formula & space group & case & functional & result & experiment \\
\hline
Cd2SbAs & Pca21 & (010) surface & r2SCAN+rVV10 & VBM depth below vacuum 4.88 eV & - \\
Al2PdAgO4 & R-3m, No. 166 & - & r2SCAN meta-GGA & lowest Drude plasma frequency in any crystal direction 0.02 eV; intraband plasma frequency maximised over crystal directions 3.40 eV; plasma frequency for light polarized along a 3.40 eV; plasma frequency ωp along b 3.40 eV; plasma energy along the c direction 0.02 eV; Fermi velocity (RMS average) 7.59 10⁵ m/s & - \\
sodium tetrafluoroaluminate & Cmcm, No. 63 & - & r2SCAN meta-GGA & volume per atom 11.8 A^3/atom & volume 11.86 Å³/atom (293 K, diffraction) \\
RhZr4N2 & I4/mmm, No. 139 & - & DFT (PBEsol) & volume per atom 14.9 A^3/atom & - \\
Ta4Tl3O12 & R-3m, No. 166 & - & r2SCAN meta-GGA & E_f -2.47 eV/atom & - \\
PtBe5Te6 & P-4m2, No. 115 & temperature: 300 & r2SCAN meta-GGA & lattice thermal conductivity κL in the c direction at 300 K from the phonon BTE with the r2SCAN functional 7.21 W/(m·K) & - \\
GaHg2AgS4 & I-42m, No. 121 & bands: hse06, direction: fastest, kelvin: 300, field: 100, length: 50 & ensemble Monte Carlo (on r2SCAN's valleys corrected by HSE06) & electron peak velocity v_peak 1.92 10⁷ cm/s; applied field needed to bring electrons to 90% of their highest drift velocity 28 kV/cm; field E_peak of maximum electron drift velocity 36 kV/cm; electron velocity roll-off from the peak field Ep to 2E_p 29 %; electron vd (100 kV/cm) 1.13 10⁷ cm/s; ensemble-averaged electron energy at a field strength of 100 kV/cm 1.142 eV & - \\
TaSc3O7(010) & Cm, No. 8 & - & r2SCAN meta-GGA & surface energy γ 1.01 J m-2 & - \\